Calculated properties

At the HSE12 level, Ga₃Al₂N₃As₂ [#5] (biaxially strained by +1.5% in the (001) plane) shows a theoretical electronic band gap of 2.3 eV.

According to DD-r2SCANH, wurtzite-derived Zn₂PN₃ ([100] axis strained uniaxially by -2.4%) has a theoretical electronic band gap of 4.7 eV. As measured, unstrained Zn2PN3 (Cmc21) has a band gap of 3.8 eV (powder, 295 K, diffuse reflectance).

According to DFT (r2SCAN), Sr₃N₂ [#12] ([100] axis strained uniaxially by +3%) has a theoretical electronic band gap of 1.0 eV.

According to WC, BeRbAs [#194] has a theoretical electronic band gap of 0.5 eV.

At the hybrid DFT (HSE06) level, W5Si3 [I4/mcm] (at 3 GPa) shows a theoretical electronic band gap of 0.0 eV. Measurements on W5Si3 (I4/mcm) at ambient pressure find a band gap of 0 eV (a metal, no gap).

At the DFT (PBEsol) level, SnIr₃Ca₂ [#166] shows a theoretical electronic band gap of 0.0 eV.

At the evGW0@r2SCAN level, Mg2GaAl3O8 [R3m] (+1.2% biaxial strain in the (10-10) plane) shows a theoretical electronic band gap of 6.6 eV.

According to PBEsol+DMFT, CrS [#194] (biaxially strained by +2.4% in the (0001) plane) has a theoretical electronic band gap of 0.0 eV.